At the r2SCAN+rVV10 level, monoclinic Br4GaOTa in C2 shows a V/N of 25.8 Å³ per atom.
At the r²SCAN level, rhombohedral GaNiRh2Sc4 in R-3m shows a V/N of 16.9 Å³ per atom.
According to r2SCAN+U, monoclinic CaO12P3TiW in Cc has a V/N of 13.3 Å³ per atom.
At the r2SCAN+rVV10 level, orthorhombic HgCl2·H2O in Cmc2_1 shows a V/N of 17.9 Å³ per atom.
At the r²SCAN level, orthorhombic CsMnN2 in Cmce shows a V/N of 19.0 Å³ per atom.
At the r²SCAN level, monoclinic ordered Mg0.5Hg0.5S in Cm shows a V/N of 24.2 Å³ per atom.
According to r²SCAN, orthorhombic Fe14SiW in Cmmm has a V/N of 11.8 Å³ per atom.
At the r²SCAN level, rhombohedral Ca3Cu8Ni in R-3m shows a V/N of 15.6 Å³ per atom.
According to r2SCAN+rVV10, CmIBr2 in C2/m has a V/N of 39.2 Å³ per atom.
At the r²SCAN level, orthorhombic AuMgPdZn in Pmmm shows a V/N of 15.5 Å³ per atom.
At the r²SCAN level, tetragonal AuCuTiZr in P4mm shows a V/N of 17.1 Å³ per atom.
According to r²SCAN, rhombohedral O3TcYb in R3c has a V/N of 12.0 Å³ per atom.
According to r2SCAN+rVV10, tetragonal CuIn2NaSe4 in I-4 has a V/N of 26.9 Å³ per atom.
According to r²SCAN, monoclinic CeMnNa2Se4 in P2/m has a V/N of 24.6 Å³ per atom.
At the r²SCAN level, hexagonal Ag2Al3Eu in P6/mmm shows a V/N of 19.6 Å³ per atom.
At the r²SCAN level, hexagonal NiRh2Zn3Zr3 in P-62m shows a V/N of 16.3 Å³ per atom.
According to r²SCAN, LiNi6Si6 in P6/mmm has a V/N of 11.7 Å³ per atom. In experiments on it, the volume is 12.03 Å³/atom (diffraction).
At the r2SCAN+rVV10 level, triclinic C7H12Cl3NO4S in P-1 shows a V/N of 10.9 Å³ per atom.
According to r²SCAN, Sr2Cu2Sn in C2/c has a V/N of 24.9 Å³ per atom.
According to r²SCAN, Ti4Co2Pt3 in P-3m1 has a V/N of 14.8 Å³ per atom.
At the r²SCAN level, orthorhombic Ca5Cu in Pmma shows a V/N of 36.2 Å³ per atom.
According to r2SCAN+rVV10, triclinic C26H38N6S2 in P-1 has a V/N of 8.7 Å³ per atom.
According to r2SCAN+rVV10, TlReOBr4 in C2/m has a V/N of 25.8 Å³ per atom.
At the r2SCAN+rVV10 level, CaAgZnCl5 in C2/c shows a V/N of 25.7 Å³ per atom.